{"compound": "Pt₇Ag", "space_group": "Fm3̄m", "method": "GFN1-xTB (tight binding)", "volume [Å³/atom]": 17.3}
{"compound": "FeMnTi₂", "space_group": "P4/mmm", "method": "DFT (PBEsol)", "volume [Å³/atom]": 12.5}
{"compound": "NbK₂Cl₃Br₃", "space_group": "R3m", "method": "DFT (PBE)", "volume [Å³/atom]": 31.4}
{"compound": "Pt₂Si₃", "space_group": "P6₃/mmc", "system": "-1.5% biaxial strain in the (0001) plane", "method": "revPBE", "volume [Å³/atom]": 16.1}
{"compound": "NbTa₂N₃", "space_group": "Imm2", "system": "-1.5% uniaxial strain along [010]", "method": "DFT (PBEsol)", "volume [Å³/atom]": 10.6}
{"compound": "In₄Fe₂Sc₅", "space_group": "Pbam", "method": "DFT (PBE)", "volume [Å³/atom]": 20.2}
{"compound": "Co2RuSi6", "space_group": "P-3m1", "method": "PET-OMat-S (machine-learned potential)", "volume [Å³/atom]": 13.6}
{"compound": "HfGeO₄", "space_group": "C2/m", "expt.": "HfGeO4 (I41/a): volume = 10.34 Å³/atom (diffraction)", "method": "DFT (PBEsol)", "volume [Å³/atom]": 12.8}
{"compound": "Ge₃Si₁₁", "space_group": "R3m", "system": "+1% uniaxial strain along [0001]", "method": "revTPSS", "volume [Å³/atom]": 20.8}
{"compound": "Ni₂PdRuGe₄", "space_group": "Pm", "system": "+0.75% biaxial strain in the (100) plane", "method": "MACE-MPA-0 (machine-learned potential)", "volume [Å³/atom]": 15.0}
{"compound": "In₂CS", "space_group": "P3m1", "system": "+2% biaxial strain in the (0001) plane", "method": "DFT (PBE)", "volume [Å³/atom]": 22.1}
{"compound": "Pd₂GeSi", "space_group": "Pmc2₁", "system": "-1.5% biaxial strain in the (001) plane", "method": "PET-OMAD-S (machine-learned potential)", "volume [Å³/atom]": 15.0}
{"compound": "NiCoSi₄", "space_group": "C2/m", "system": "-4.5% biaxial strain in the (010) plane", "method": "DFT (LDA)", "volume [Å³/atom]": 11.6}
{"compound": "PbNbCa₂O₆", "space_group": "P4/mmm", "method": "MACE-MPA-0 (machine-learned potential)", "volume [Å³/atom]": 14.8}
{"compound": "Si3P4", "space_group": "P63/m", "system": "at 2 GPa", "method": "optB88-vdW", "volume [Å³/atom]": 21.8}
{"compound": "SnSi₄C₅", "space_group": "P3m1", "system": "-1% uniaxial strain along [1-100]", "method": "GFN1-xTB (tight binding)", "volume [Å³/atom]": 11.6}
{"compound": "tetragonal RuTa", "expt.": "volume = 15.79 Å³/atom (diffraction)", "method": "RPBE", "volume [Å³/atom]": 16.3}
{"compound": "SnZrSr₂O₆", "space_group": "Amm2", "method": "DFT (PBE)", "remark": "doubtful", "volume [Å³/atom]": 14.4}
{"compound": "rock-salt InSb", "space_group": "Fm3̄m", "system": "+0.5% biaxial strain in the (001) plane", "expt.": "unstrained InSb (F-43m): volume = 34.12 Å³/atom (diffraction)", "method": "SevenNet-l3i5 (machine-learned potential)", "volume [Å³/atom]": 29.2}
{"compound": "OsRhAl2", "space_group": "Fm-3m", "method": "DFT (r2SCAN)", "volume [Å³/atom]": 13.3}
{"compound": "NbTa₃C₄", "space_group": "Pm3̄m", "system": "+0.8% biaxial strain in the (001) plane", "method": "DFT (PBE)", "volume [Å³/atom]": 11.4}
{"compound": "TaHfSi₂", "space_group": "Cmmm", "method": "DFT (PBE)", "volume [Å³/atom]": 16.7}
{"compound": "SnSi₂O₆", "space_group": "C222", "system": "+3% biaxial strain in the (100) plane", "method": "MACE-MPA-0 (machine-learned potential)", "volume [Å³/atom]": 17.0}
{"compound": "B3 AlAs", "expt.": "volume = 22.67 Å³/atom (diffraction)", "method": "DFT (PBE)", "volume [Å³/atom]": 23.6}